Tersoff (force field) predicts that Ge₂Si (C2/m) (+0.5% biaxial strain in the (001) plane) (remark: without LO-TO splitting) has a maximum zone-center phonon frequency (no LO-TO splitting) of 492 cm^-1.

PBEsol predicts that Ag₂K₂SeTe (P4mm) (+1% biaxial strain in the (001) plane) (remark: without LO-TO splitting) has a maximum zone-center phonon frequency (no LO-TO splitting) of 140 cm^-1.

PBEsol predicts that LaSnAlTiO6 (F-43m) (remark: without LO-TO splitting) has a maximum zone-center phonon frequency (no LO-TO splitting) of 804 cm^-1.

PBEsol gives alpha-quartz SiO₂ (P3₂21) (remark: without LO-TO splitting) a maximum zone-center phonon frequency (no LO-TO splitting) of 1140 cm^-1. As measured, it has a highest zone-centre phonon of 1157 cm⁻¹ (1.5 K, infrared reflectivity fit).

PBE predicts that B2 CoAl (Pm-3m) (+1% biaxial strain in the (001) plane) (remark: without LO-TO splitting) has a maximum zone-center phonon frequency (no LO-TO splitting) of 320 cm^-1.

MACE-MPA-0 (machine-learned potential) gives Ba₂CsPI₂ (P6̄m2) (remark: without LO-TO splitting) a maximum zone-center phonon frequency (no LO-TO splitting) of 197 cm^-1.

PBE+D3 predicts that ordered GaP₀.₅As₀.₅ (P3m1) (+2.4% biaxial strain in the (0001) plane) (remark: without LO-TO splitting) has a maximum zone-center phonon frequency (no LO-TO splitting) of 345 cm^-1.

PET-OMAD-S (machine-learned potential) predicts that In₂AuSb₂ (P1̄) (remark: without LO-TO splitting) has a maximum zone-center phonon frequency (no LO-TO splitting) of 141 cm^-1.

PBEsol predicts that Cd2STe (P3m1) (remark: without LO-TO splitting) has a maximum zone-center phonon frequency (no LO-TO splitting) of 258 cm^-1.

MACE-MPA-0+D3(BJ) (machine-learned potential) gives Sn₃SrBa₂O₉ (Cmmm) (remark: without LO-TO splitting) a maximum zone-center phonon frequency (no LO-TO splitting) of 723 cm^-1.

rigid-ion Morse (force field) predicts that SnZr₃Ba₄O₁₂ (P4/mmm) (remark: without LO-TO splitting) has a maximum zone-center phonon frequency (no LO-TO splitting) of 829 cm^-1.

WC predicts that tetragonal LaC₂ (I4/mmm) (+1.6% uniaxial strain along [001]) (remark: without LO-TO splitting) has a maximum zone-center phonon frequency (no LO-TO splitting) of 1616 cm^-1.

PBE+D3(BJ) predicts that WSSe (R3m) (+1.5% biaxial strain in the (0001) plane) (remark: without LO-TO splitting) has a maximum zone-center phonon frequency (no LO-TO splitting) of 411 cm^-1. Experiment gives WSSe (Janus 2H-type monolayer, P3m1) a highest zone-centre phonon of 423 cm⁻¹ (monolayer, 10 K, Raman).

MACE-MPA-0 (machine-learned potential) gives NiY2O4 (I4/mmm) (remark: without LO-TO splitting) a maximum zone-center phonon frequency (no LO-TO splitting) of 756 cm^-1.

PBEsol gives cubic zinc-blende AlN (on the lattice of GaN) (remark: without LO-TO splitting) a maximum zone-center phonon frequency (no LO-TO splitting) of 581 cm^-1. When AlN (F-43m) is measured, the highest zone-centre phonon is 646 cm⁻¹ (film, infrared spectroscopic ellipsometry).

PW91 predicts that tetragonal perovskite TiBaO₃ (remark: without LO-TO splitting) has a maximum zone-center phonon frequency (no LO-TO splitting) of 544 cm^-1. As measured, TiBaO3 (P4mm) has a highest zone-centre phonon of 515 cm⁻¹ (single crystal, Raman).